We ran PET-OMat-S (machine-learned potential) on Sr2SiCO6 (R32) (biaxial ε_∥ = +2%, (0001) plane) and found that its mean atomic volume is 16.0 Å3/atom.

We ran HSE06@PBE on GaBO2S (Ima2) (shear strain of +2.4% between the [010] and [001] directions) and found that its calculated bandgap energy is 2.72 eV.

We ran PET-MAD-S 1.6 (machine-learned potential) on Li6SiTe (Pmmm) and found that its formation energy is -0.43 eV atom⁻¹.

When ordered Na0.5Li0.5NbO3 (R3) (biaxial ε_∥ = +2%, (0001) plane) is calculated with r2SCAN, the reciprocal of the direction-averaged inverse hole effective mass is 2.900 m₀.

When Ga6Al2P7As (P3m1) is calculated with GFN1-xTB (tight binding) (remark: without LO-TO splitting), the top zone-centre optical mode is 407 cm⁻¹.

When tantalum tungsten titanium oxide (Ta2WTiO8) (Pm) is calculated with TPSS (remark: doubtful: it includes the strain energy of another functional's geometry), the formation energy is -2.50 eV atom⁻¹.

We ran PBEsol on lanthanum manganese oxide (La2Mn2O7) (Fd-3m) (in the Y2Mn2O7 lattice) and found that its net magnetization is 0.55 Bohr magnetons per atom.

When TiHfCN (P4/mmm) is calculated with PBE, the lowest zone-center optical phonon frequency (negative if imaginary) is 218.3 cm⁻¹.

When ordered MoSe1.5Te0.5 (P3m1) ((0001) in-plane biaxial strain of +1.5%, no out-of-plane cell relaxation) is calculated with LDA (VWN), the calculated minimum direct band gap is 0.969 eV. Experiment gives MoSe1.5Te0.5 (alloy, P63/mmc) an optical gap of 1.42 eV (1 layer, photoluminescence peak).

We ran GW (G₀W₀@LDA) on S (P3121) and found that its calculated bandgap energy is 4.19 eV. Measurements on S (orthorhombic, Fddd) find a band gap of 2.6 eV.

When 15R-SiC (R3m) is calculated with PBEsol, the electron effective mass is 0.35 m₀. As measured, it has an electron mass of 1 m_e (15R).

When HfSnS3O (Cm) (+3.6% uniaxial strain along [010]) is calculated with PBE (remark: doubtful), the electron effective mass is 0.39 m₀.

We ran LDA on thiospinel ZnCr2S4 and found that its maximum spin magnetic moment on a single atom is 2.640 μ_B.

When w-AlN ([0001] axis strained uniaxially by -2%) is calculated with PBE, the mean atomic volume is 10.5 Å3/atom. In the lab, unstrained AlN (P63mc) shows a volume of 10.43 Å³/atom (diffraction).

We ran PBE on PdNi3Ag2Sn2 (Pm) (+1.5% biaxial strain in the (010) plane, other dimensions held) and found that its calculated bandgap energy is 0.00 eV.

We ran PBE0 on strontium hafnium titanium oxide (Sr3HfTiO7) (I4mm) (biaxial ε_∥ = -1.2%, (001) plane) and found that its calculated minimum direct band gap is 4.428 eV.